Computed values

crystal  space group  system  functional  remark  result  observed
In2Ge2O5  P-3m1  -  HSEsol  -  computed band gap 1.01 eV  -
NbTiHfN3  P-3m1  -  r2SCAN meta-GGA  -  formation energy -1.70 eV per atom  -
NbN  I41md  -  DFT (PBEsol)  -  elastic constant C33 654.8 GPa; elastic constant C44 227.8 GPa; Poisson's ratio (Hill average) 0.204; longitudinal speed of sound in a polycrystal 8.982 km/s; transverse speed of sound in a polycrystal 5.477 km/s; elastic Debye temperature 818.5 K  NbN (hexagonal epsilon-NbN, P63/mmc): Poisson's ratio 0.272 (ceramic, 300 K, ultrasonic interferometry), longitudinal speed of sound 8.77 km/s (ceramic, 300 K, ultrasonic interferometry), transverse speed of sound 4.91 km/s (ceramic, 300 K, ultrasonic interferometry), Debye temperature 738 K (ceramic, 300 K, from elastic constants, ultrasonic interferometry)
CsCuClI  P4/mmm  -  DFT (PBEsol)  -  elastic constant C33 85.33 GPa; elastic constant C44 2.80 GPa; Poisson's ratio (Hill average) 0.332  -
NbAlP2Cl2  P2/m  -  DFT (PBEsol)  doubtful  density of states within about 0.2 eV of the Fermi level 0.538 states/eV per atom  -
alpha-Li3N  -  under biaxial strain of +2% in the (0001) plane, other dimensions fixed  HSE06 hybrid DFT  -  computed band gap 1.88 eV  unstrained Li3N (P6/mmm): band gap 2.2 eV (300 K)
ZnWO4  P2/c  -  DFT (PBEsol)  doubtful: it includes the strain energy of another functional's geometry  formation energy -2.04 eV per atom  formation enthalpy -1231 kJ/mol (298 K, Kubaschewski's thermochemical tables)
BeO  F-43m  -  WC  -  volume 6.9 Å³ per atom  BeO (P63mc): volume 6.90 Å³/atom (diffraction)
ordered W0.5Mo0.5Se0.5Te1.5  P3m1  (0001) plane strained biaxially by -2.25%  rev-vdW-DF2  without LO-TO splitting  highest zone-center phonon 315 cm⁻¹  -
Ta4NbC5  R-3m  -1% uniaxial strain along [0001]  AM05  -  computed band gap 0.00 eV  -
ordered Mg0.5Zn0.5SnO3  Pmc21  -  SevenNet-l3i5+D3(BJ) (machine-learned potential)  without LO-TO splitting  highest zone-center phonon 688 cm⁻¹  -
V2Se5  P2/m  at p = 3 GPa  PET-OMat-S (machine-learned potential)  -  volume 24.1 Å³ per atom  -
Bi2Te3  R-3m  +2% biaxial strain in the (0001) plane, other dimensions held  DFT-LDA  doubtful: the gap is so narrow that the bands may be crossed or inverted  computed smallest direct gap 0.144 eV  unstrained Bi2Te3 (R-3m): smallest direct gap 0.18 eV
chalcopyrite SnZnAs2  I-42d  at p = 3 GPa  DFT (PBE)  -  volume 25.0 Å³ per atom  SnZnAs2 (I-42d) at ambient pressure: volume 25.04 Å³/atom (diffraction)
ordered Na0.25Rb0.75H  Pmmm  uniaxial ε_[010] = +1%, ε_⊥ = 0  DFT-LDA  -  electron effective mass 0.44 electron masses  -
NaSbO2  P4mm  (110) plane strained biaxially by +2%  DFT (PBEsol)  doubtful  lattice constant a 3.933 Å; lattice constant c 3.991 Å; density 4.755 g/cm³  -
HfSe2  -  sheet  r2SCAN meta-GGA  -  mean in-plane Young's modulus of the sheet 74.54 N/m  -
L12 PdCu3  Pm-3m  started as P4/mmm (form 2)  DFT (PBEsol)  -  density of states within about 0.2 eV of the Fermi level 0.387 states/eV per atom  -
NbHf2GeO8  C2/m  -  DFT (PBEsol)  doubtful  density of states within about 0.4 eV of the Fermi level 0.172 states/eV per atom  -
CoMoB  Pnma  -  PET-MAD-S 1.6 (machine-learned potential)  -  volume 10.1 Å³ per atom  volume 10.39 Å³/atom (diffraction)
ordered Ge1.5Si1.5N4  P-6  -  DFT (PBE)  doubtful  formation energy -0.49 eV per atom  -
Ru3NbTa2  P4/mmm  [100], [001] shear strain component = +1.5%  revPBE  -  density of states within about 0.2 eV of the Fermi level 0.742 states/eV per atom  -
ordered Ga0.5Al0.5Se0.5S0.5  P3m1  (0001) plane strained biaxially by +2.4%  r²SCAN+D3(BJ)  -  computed smallest direct gap 1.565 eV  -
NaZn4As3  P4/mmm  -  DFT (PBEsol)  doubtful: the cell is unstable against strain in DFT  elastic constant C11 99.47 GPa; elastic constant C12 13.68 GPa; elastic constant C13 19.57 GPa; elastic constant C33 57.69 GPa; elastic constant C44 -9.33 GPa  -